Computed values

rev-vdW-DF2 run on CrTiP (space group P6̄2m) (remark: doubtful: it includes the strain energy of another functional's geometry) finished: heat of formation = -0.98 eV/atom
PBEsol run on ordered AlP₀.₅As₀.₅ (space group Cm), at 1.5 GPa finished: unit cell dimension a = 13.00 Å, b = 3.924 Å, cell length c = 6.789 Å, mass density = 3.114 g/cm3, mean nearest-neighbour distance = 2.380 Å, shortest As–X distance (X in the first shell) = 2.431 Å
PBEsol run on Ga2SeS, sheet (remark: doubtful) finished: electron affinity χ = 3.93 eV
PBEsol run on Ti₂Si₃C₃Sn₂ (space group R3m) finished: mean atomic volume = 15.3 A^3/atom
PBE run on ReMoSe₄, ultrathin sheet finished: density of states N(E) averaged over approximately E_F ± 0.2 eV = 0.476 states/eV per atom
PBEsol run on HfO2 (space group P42/nmc), +1.6% biaxial strain in the (001) plane (remark: without LO-TO splitting) finished: maximum zone-center phonon frequency (no LO-TO splitting) = 654 1/cm [measured: unstrained HfO2 (P21/c): highest zone-centre phonon = 773 cm⁻¹ (Raman scattering)]
r2SCAN+D3(BJ) run on ordered MoSe₁.₇₅Te₀.₂₅ (space group Cm) (remark: doubtful) finished: m_e* = 0.58 m₀
RPBE run on Al₄NiRh₂Mn (space group Cmmm) (remark: doubtful: it includes the strain energy of another functional's geometry) finished: heat of formation = -0.73 eV/atom
PBE+U run on ordered GeS₀.₅Te₀.₅ (space group P4/mmm) finished: mean atomic volume = 24.0 A^3/atom
LDA run on Sn4S7Se (space group R3m) finished: m_e* = 0.36 m₀
r2SCAN run on TiMo3N4 (space group P2/m), +1.6% biaxial strain in the (001) plane finished: density of states N(E) averaged over approximately E_F ± 0.2 eV = 0.442 states/eV per atom, strain-induced change in total energy = 9.785 meV/atom, ⟨σ_∥⟩ (tension positive) = 9.903 GPa
SCAN run on MoHfCN (space group P3m1) (remark: doubtful: it includes the strain energy of another functional's geometry) finished: heat of formation = -0.55 eV/atom